Calculated properties

At the HSE12 level, CdP2 (Pna21) (-1% biaxial strain in the (100) plane) shows a calculated energy gap of 2.34 eV. Experiment gives unstrained CdP2 (P43212) a band gap of 2.02 eV (single crystal, 293 K).

At the r2SCAN+rVV10 level, C5H4N2O3S2 (P-1) (at 2 GPa) shows a calculated energy gap of 2.10 eV.